Simulation summary

Formula & Symmetry & Case & experimental value & Theory & Remark & Result \\
\hline
CsInO2 & R-3m & - & - & r2SCAN+D4 & - & mean electronic relative permittivity 4.200; long-wavelength refractive index (mean over directions) 2.050; birefringence (extraordinary less ordinary index) -0.092 \\
Al2PAs & Pmc21 & +0.5% uniaxial strain along [100] & - & mBEEF & - & energy relative to the unstrained cell 0.214 meV/atom; uniaxial stress, positive in tension 0.661 GPa \\
MgZn2AsClI2 & Pm & - & - & GGA-PBEsol & - & calculated smallest direct gap 1.582 eV \\
Li2PbBr4 & C2/m & - & - & r²SCAN & - & static permittivity 9.8 \\
Nb2AlC & R-3m & +3% biaxial strain in the (0001) plane & - & GGA-PBEsol & - & density of states within about 0.2 eV of the Fermi level 0.484 states/eV per atom; mean Fermi velocity 4.509 10⁵ m/s; energy relative to the unstrained cell 25.77 meV/atom; mean in-plane stress, positive in tension 8.990 GPa \\
iodine monochloride (ICl) & No. 14 & - & - & DD-PBE0 & - & calculated smallest direct gap 2.676 eV \\
Rb2SeCl4IBr & No. 107 & - & - & HSE & - & calculated smallest direct gap 2.821 eV \\
Cu2In4SbPSe4 & No. 21 & with the lattice vectors of Cu2In4SbPTe4 & - & PET-OMat-S (machine-learned potential) & - & lowest optical phonon at the zone centre (negative if imaginary) 29.88 cm⁻¹ \\
Na2InGaSe4 & No. 82 & at 1 GPa & - & HSE & - & change in volume -3.658 % \\
ZrWS3Se & No. 156 & - & - & rev-vdW-DF2 & - & density of states within about 0.2 eV of the Fermi level 0.282 states/eV per atom \\
lanthanum iodide (LaI3) & No. 63 & - & - & rev-vdW-DF2 & - & volume 39.6 Å³ per atom \\
BaMgO2 & No. 129 & - & - & MS2 & - & mean electron mass 0.51 electron masses \\
Ba2MgCd3Ge4 & No. 21 & -1% (001) biaxial strain & - & r²SCAN & - & longest distance from Mg to its first shell of neighbours 2.754 Å; strain normal to the (001) plane 0.817 % \\
Bi2Pd & No. 225 & - & Bi2Pd (I4/mmm): volume 24.46 Å³/atom (diffraction) & OFR2 & - & volume 25.7 Å³ per atom \\
layered perovskite Rb2MgF4 & - & +3% [100] uniaxial strain, lateral dimensions fixed & - & AM05 & - & energy relative to the unstrained cell 2.615 meV/atom; uniaxial stress, positive in tension 2.005 GPa \\
Pb5Se4Te & No. 166 & -1% (0001) biaxial strain & - & GFN1-xTB (tight binding) & without LO-TO splitting & top optical phonon 193 cm⁻¹ \\